Computed values

Cs2ZnO2 in I4/mmm; r2SCAN+rVV10; bulk modulus: 29 GPa
Ba2H3(OH) in P21/m; r2SCAN+rVV10; calculated least direct gap: 3.86 eV
ScSiTe in P-3m1; r2SCAN meta-GGA; volume: 25.0 Å³ per atom
Cs8Pb7SnO12 in P21/m; HSE06 hybrid DFT; calculated band gap: 3.09 eV
Ba3CaAs2F2 in P21; HSE06+D3; volume: 26.6 Å³ per atom
calcite-type ScBO3; a fit to the RPA's screening (on r2SCAN's bands); inverse range of the screening: 1.48 Å⁻¹
LiLu3Cu2S6 in P31m; HSE06 with spin-orbit coupling; excess of the least direct gap over the band gap by HSE06 with spin-orbit coupling: 0.58 eV; narrowing of HSE06's band gap by spin-orbit coupling: 0.02 eV
MoO3 in C2; HSE06 hybrid DFT; calculated least direct gap: 4.04 eV [lab value: MoO3 (orthorhombic alpha-MoO3, Pnma): smallest direct gap 3.2 eV (nanostructure, diffuse reflectance spectroscopy)]